Simulation summary

WHf₃S₈ (P-6m2, No. 187)
functional: HSE06+D3(BJ)
bulk elastic modulus: 57 GPa

TiMoRu₃Ir₃ (P4mm, No. 99)
functional: PET-OMat-S (machine-learned potential)
remark: without LO-TO splitting
maximum zone-center phonon frequency (no LO-TO splitting): 231 1/cm

GaAl₂B₂As₅ (R3m, No. 160)
functional: LDA
remark: doubtful: it includes the strain energy of another functional's geometry
formation energy from the elements: -0.1 eV/atom

TaRu₅Al₄ (P4/mmm, No. 123)
functional: TPSS
computed VBM–CBM gap: 0.0 eV

TiCo₂ZnGe₂ (P-3m1, No. 164)
functional: PBEsol
remark: without LO-TO splitting
maximum zone-center phonon frequency (no LO-TO splitting): 289 1/cm

Li₄SrAs₂ (R-3m, No. 166)
functional: PET-OMAD-S (machine-learned potential)
stiffness matrix element C44: 23.74 GPa
Poisson's ratio from the Hill-averaged bulk and shear moduli: 0.173
polycrystalline longitudinal sound velocity: 4.873 km s⁻¹
polycrystalline transverse sound velocity: 3.065 km s⁻¹
Debye temperature ΘD from the average sound velocity: 378.1 K

tetracyanoethylene (C₆N₄) (P2₁/c, No. 14), 1 GPa
functional: optB88-vdW
computed VBM–CBM gap: 2.0 eV

CaAgGaSe₂S (P1, No. 1)
functional: LDA
hole effective mass mh* harmonically averaged over directions: 1.024 mₑ

Y₂AgGa (P4/mmm, No. 123)
functional: PBEsol
ρ0λ averaged over transport directions: 17.10 10⁻¹⁶ Ω m²
ab-plane ρ × λ: 18.19 10⁻¹⁶ Ω m²
ρ0 × λ (∥ c): 15.26 10⁻¹⁶ Ω m²
Poisson's ratio from the Hill-averaged bulk and shear moduli: 0.299
polycrystalline longitudinal sound velocity: 4.252 km s⁻¹
polycrystalline transverse sound velocity: 2.275 km s⁻¹

VAl (Cm, No. 8)
functional: PBEsol
density of states within about 0.2 eV of the Fermi energy: 0.744 states/eV per atom
orientationally averaged unscreened plasma frequency: 2.710 eV
ρ0λ averaged over transport directions: 17.38 10⁻¹⁶ Ω m²

Ni2CuGa (P4/mmm), on the lattice of Pt2CuGa
functional: PBEsol
magnetization M: 0.0 Bohr magnetons per atom

B2 CoFe (Pm-3m), +2.4% biaxial strain in the (110) plane
functional: MACE-MPA-0 (machine-learned potential)
energy relative to the unstrained structure: 16.63 meV per atom
avg. in-plane stress (+ = tension): 9.080 GPa

Cs₂RbTlCl₄ (I4/mmm, No. 139), uniaxial strain ∥ [001]: +1%
functional: HSE06
computed VBM–CBM gap: 5.0 eV

α-germanium telluride, +1% [1-100] uniaxial strain, lateral dimensions fixed
functional: PBEsol
frequency of the lowest Γ-point optical mode (negative values denote imaginary frequencies): 69.30 1/cm

Zr₂N₂O (C2/m, No. 12)
functional: PBEsol
remark: doubtful: two programs disagree under PBEsol
formation energy from the elements: -2.2 eV/atom

CdPbF₆ (R-3, No. 148)
functional: PBEsol
frequency of the lowest Γ-point optical mode (negative values denote imaginary frequencies): 92.39 1/cm

Ca₂Sc₃GaTe₈ (Pm, No. 6)
functional: PBEsol
frequency of the lowest Γ-point optical mode (negative values denote imaginary frequencies): -33.75 1/cm

Ga₂B₂N₂SbAs (Cm, No. 8)
functional: BEEF-vdW
formation energy from the elements: 0.0 eV/atom

TiW₂Ga (P4/mmm, No. 123)
functional: r2SCAN+SOC
formation energy from the elements: 0.0 eV/atom

MgIr₂Ga (P4/mmm, No. 123), under biaxial strain of +1.5% in the (100) plane, other dimensions fixed
functional: HSE06
computed VBM–CBM gap: 0.0 eV

WCo₄Al₃ (I4/mmm, No. 139)
functional: PBEsol
magnetization M: 0.4 Bohr magnetons per atom

ordered Zn₀.₅Mg₀.₅O (Pmmn, No. 59)
functional: r2SCAN
maximum zone-centre vibrational frequency of the computational cell: 547.5 1/cm

TlYS₂ (R3m, No. 160)
functional: DD-RSH-CAM
computed VBM–CBM gap: 2.2 eV

AcLaTl2S4 (P2/m)
functional: optB86b-vdW
hole effective mass mh* harmonically averaged over directions: 0.429 mₑ

TaNi (P4/nmm, No. 129)
functional: HSE06
remark: without LO-TO splitting
maximum zone-center phonon frequency (no LO-TO splitting): 233 1/cm

RbYS2 (P-3m1)
functional: WC
atomic volume: 27 Å3/atom
expt.: RbYS2 (R-3m): volume = 26.95 Å³/atom (302 K, diffraction)

WTi3C4 (Amm2)
functional: PBEsol
Debye temperature ΘD from the average sound velocity: 462.6 K

MgSc2Sn (P4/mmm)
functional: HSE06
computed VBM–CBM gap: 0.0 eV

ordered SrPdMnSi₁.₅Ge₀.₅ (C2, No. 5)
functional: PBEsol
mean interatomic distance between germanium and its 5 nearest neighbouring atoms: 2.523 Å
mean interatomic distance between silicon and its 5 nearest neighbouring atoms: 2.464 Å

ordered Ta₀.₅Nb₀.₅C (Pmmn, No. 59)
functional: PBEsol
bulk elastic modulus: 332 GPa

hafnium silicate (HfSiO₄) (I4₁/amd, No. 141), +2% equibiaxial strain in (001)
functional: HSE06
computed lowest direct band-gap energy E_dir: 7.279 eV

In4Al2NSb3As2 (Pm)
functional: PBEsol+D3(BJ)
remark: doubtful: it includes the strain energy of another functional's geometry
In₄Al₂NSb₅–In₄Al₂NAs₅ mixing energy (Pm endmembers as reference): -4.793 meV per atom